Calculated properties

At the DFT-PBEsol level, ScAl3O6 (R3) shows a mean electron mass of 2.39 m_e.
As measured, Ga2O3 (C2/m) has a Poisson's ratio of 0.31 (single crystal, resonant ultrasound spectroscopy) and a Debye temperature of 562 K (single crystal, from elastic constants measured by resonant ultrasound spectroscopy). According to SevenNet-0 (machine-learned potential), Ga₂O₃ (gallium oxide) (No. 148) has an elastic constant C44 of 49.71 GPa, a Poisson's ratio (Hill average) of 0.305, a longitudinal speed of sound in a polycrystal of 6.536 km/s, a transverse speed of sound in a polycrystal of 3.459 km/s and an elastic Debye temperature of 524.9 K.